HfZr2Co3(10-10) surface (space group P-3m1), slab thickness = 7.7 Å by HISS (remark: doubtful) -> net magnetic moment 0.41 μB per atom
Co3Pd3Ni(11-20) surface (space group R3m), slab thickness = 5.2 Å by r²SCAN -> net magnetic moment 1.12 μB per atom
Fe4CoGa2 (space group R-3m) by HSE -> net magnetic moment 1.78 μB per atom
U2N2Te(101) surface (space group I4/mmm), slab thickness = 3.7 Å by HSE -> net magnetic moment 0.80 μB per atom
Fe5Ge (space group P-3m1) by HSE -> net magnetic moment 2.30 μB per atom
Ti2Al, (010) film, about 9 Å thick, with In for the outermost Al by DFT-LDA -> net magnetic moment 0.00 μB per atom
CrIr3 (space group P63/mmc) by PBEsol+SOC -> net magnetic moment 0.15 μB per atom
Fe2Te (space group P-3m1), sheet, number of layers: 1 by rVV10 -> net magnetic moment 1.16 μB per atom
NbRhCoGa(110) surface (space group F-43m), slab thickness = 8.6 Å by GGA-PBEsol -> net magnetic moment 0.03 μB per atom
V5Co8(10-11) surface (space group R-3m), slab thickness = 11.8 Å by GGA-PBEsol (remark: doubtful) -> net magnetic moment 0.23 μB per atom
Fe2Co3, (0001) film, parent-cubic {111} orientation, with a thickness of about 10 Å by GGA-PBEsol (remark: not the ground state) -> net magnetic moment 1.91 μB per atom
PtV2Te6 (space group C2/m), sheet, thickness of 2 layers by HSE06+D3(BJ) -> net magnetic moment 0.35 μB per atom
europium (Eu) (space group P63/mmc), (10-11) slab, slab thickness = 11.6 Å by PBEsol+U -> net magnetic moment 7.57 μB per atom
Mn3C2 (space group R-3c) by DFT-LDA -> net magnetic moment 1.05 μB per atom
Mn3Co2, (001) film, approximately 9 Å in thickness, {11-21}-oriented in the parent hexagonal frame, iron in place of the outermost cobalt by BEEF-vdW (remark: doubtful) -> net magnetic moment 0.83 μB per atom
SrMnSi (space group P4/nmm) by GGA-PBEsol -> net magnetic moment 0.68 μB per atom
Pb2HfRuO6 (space group I4/m) by HSE -> net magnetic moment 0.20 μB per atom
MgNbCo2 (space group Fm-3m) by HISS -> net magnetic moment 0.65 μB per atom
FeRhPdZn (space group F-43m), (110) surface, 4.2 Å film by r2SCAN+rVV10 -> net magnetic moment 1.06 μB per atom
FeNb2TeS5 (space group Cm) by rVV10 -> net magnetic moment 0.23 μB per atom
MnRhPtAl (space group F-43m) by WC -> net magnetic moment 1.12 μB per atom
CmO (space group Fm-3m) by LDA+U+SOC (remark: not the ground state) -> net magnetic moment 3.23 μB per atom
VRuCoGa (space group F-43m) by OFR2 -> net magnetic moment 0.25 μB per atom [lab value: VRuCoGa (alloy, Pm-3m): saturation moment per atom = 0.21 μB (5 K, VSM magnetisation isotherm up to 40 kOe)]
YMnC2(11-20) surface (space group P63/mmc), slab thickness = 8.4 Å by GGA-PBEsol (remark: doubtful) -> net magnetic moment 0.28 μB per atom